DFT results

crystal  space group  case  method  remark  result  observed
Sb2Te2S  R-3m  -  r2SCAN+rVV10  -  magnetization M 0.00 μ_B/atom  -
CuTe  #186  -  r2SCAN+rVV10  -  ΔE_f -0.02 eV atom⁻¹  CuTe (Pmmn): formation enthalpy -23.5 kJ/mol (give or take 0.016, at 298 K, from the electromotive force of cells)
LiAlMo₂N₄(120) surface  #58  -  DFT-r2SCAN  may be polar  surface energy per unit area 2.88 J/m²  -
W₇Re₂B₄C₇  #187  -  DFT-r2SCAN  -  magnetization M 0.00 μ_B/atom  -
Mg2Sn2P2Te  R-3m  -  r2SCAN+rVV10  -  ΔE_f -0.39 eV atom⁻¹  -
LaPdPt₂(0001) surface  #166  -  DFT-PBEsol  -  surface energy per unit area 1.41 J/m²  -
Sr₄Ti₃GeO₁₂  #229  -  DFT-r2SCAN  -  magnetization M 0.00 μ_B/atom  -
CaLaNiTaO₆  #7  -  r2SCAN+U, with HSE06's ε∞  -  highest Γ-point phonon frequency including LO–TO splitting 780 cm^-1  -
SrIrGa₄  #51  -  DFT-r2SCAN  -  average volume per atom 19.5 A^3/atom  -
Ti4SnO10  P-1  (-111) surface  DFT-r2SCAN  -  ionisation energy 7.92 eV  -
PdAu₂(011̄2) surface  #164  -  DFT-r2SCAN  -  surface energy per unit area 1.19 J/m²  -
CaNi₅Pt₄₂  #12  -  DFT-r2SCAN  the magnetic order is undecided  maximum local magnetic moment 1.29 Bohr magnetons; magnetization 0.00 T; magnitude of the spin polarisation P at the Fermi energy 0.00 %; E(lowest non-FM order) − E(FM) -2 meV per magnetic atom  -